DFT results

Formula  Space group  System  Theory  Volume [Å³/atom]  experimental value
TaNb3V2N6  P3m1  -  DFT-PBE  10.2  -
trigonal Al2Ni  P-3m1, trigonal  biaxially strained by +1.5% in the (0001) plane  SevenNet-0 (machine-learned potential)  14.0  -
orthorhombic ordered Hf0.25Ti0.75O2  Immm, orthorhombic  biaxially strained by +0.75% in the (001) plane  DFT-PBEsol  11.0  -
HfSiO4  P-4m2  -  SevenNet-l3i5 (machine-learned potential)  10.3  HfSiO4 (I41/amd): volume = 10.73 Å³/atom (diffraction)
monoclinic B4GaP5  Cm, monoclinic  biaxially strained by +2.4% in the (001) plane  PET-OMat-S (machine-learned potential)  13.7  -
tetragonal N2NbTi  P4/mmm, tetragonal  biaxially strained by -2.4% in the (001) plane  optB86b-vdW  9.8  -
rhombohedral ordered K0.5Li0.5NbO3  R3, rhombohedral  -  DFT-PBE  13.1  -
SnPbGe2  Pmm2  -2.4% biaxial strain in the (100) plane  DFT-PBEsol  29.4  -